Simulation summary

In experiments on unstrained BaBiO3 (C2/m), the volume is 16.51 Å³/atom (diffraction). Within SevenNet-0 (machine-learned potential), monoclinic BaBiO<sub>3</sub> (C2/m) (biaxially strained by +1.5% in the (001) plane) is found to have a volume per atom of 17.5 Å³ per atom.
ordered AlP<sub>0.25</sub>As<sub>0.75</sub> (Amm2) was studied in r2SCAN+rVV10, where its volume per atom equals 22.1 Å³ per atom.
In the lab, Te (P3121) shows a volume of 34.00 Å³/atom (diffraction). Te (P3121) was studied in DFT-r2SCAN, where its volume per atom equals 35.7 Å³ per atom.
Within optB88-vdW, CdZnAl<sub>4</sub>O<sub>8</sub> (F-43m) is found to have a volume per atom of 10.4 Å³ per atom.
Within rev-vdW-DF2, PbGe2C (P3m1) (-2% biaxial strain in the (0001) plane) is found to have a volume per atom of 19.6 Å³ per atom.
Experiment gives LiNbO3 (R3c) at ambient pressure a volume of 10.62 Å³/atom (diffraction). Within MACE-MPA-0 (machine-learned potential), LiNbO<sub>3</sub> (Cc) (at 12 GPa) is found to have a volume per atom of 10.1 Å³ per atom.
Within DFT-PBE, BaCuCoAs<sub>2</sub> (I-4m2) is found to have a volume per atom of 20.8 Å³ per atom.
Mg2CdZnSe4 (R-3m) was studied in DFT-PBEsol, where its volume per atom equals 20.4 Å³ per atom.
CdHg<sub>5</sub>S<sub>6</sub> (Pm) (biaxially strained by -1.5% in the (001) plane) was studied in DFT-PBE, where its volume per atom equals 26.3 Å³ per atom.
Within optB88-vdW, HfZrTi<sub>2</sub>O<sub>8</sub> (I-4) is found to have a volume per atom of 10.9 Å³ per atom.
When BeO (P63mc) is measured, the volume is 6.90 Å³/atom (diffraction). wurtzite BeO (P6<sub>3</sub>mc) was studied in SevenNet-l3i5+D3(BJ) (machine-learned potential), where its volume per atom equals 6.8 Å³ per atom.
CrFeCoCd (F-43m) was studied in DFT-PBEsol, where its volume per atom equals 13.6 Å³ per atom.
AsNbO<sub>4</sub> (Cmcm) was studied in CHGNet 0.3.0 (machine-learned potential), where its volume per atom equals 13.6 Å³ per atom.
Experiment gives VSi2 (P6422) a volume of 12.82 Å³/atom (diffraction). Within PET-MAD-S 1.6 (machine-learned potential), VSi<sub>2</sub> (I4/mmm) is found to have a volume per atom of 12.4 Å³ per atom.
AgGa<sub>2</sub> (P4/mmm) was studied in DFT-PBE, where its volume per atom equals 18.9 Å³ per atom.
Within DFT-PBEsol, HfMoSi (Pnma) (biaxially strained by +3% in the (001) plane) is found to have a volume per atom of 16.8 Å³ per atom.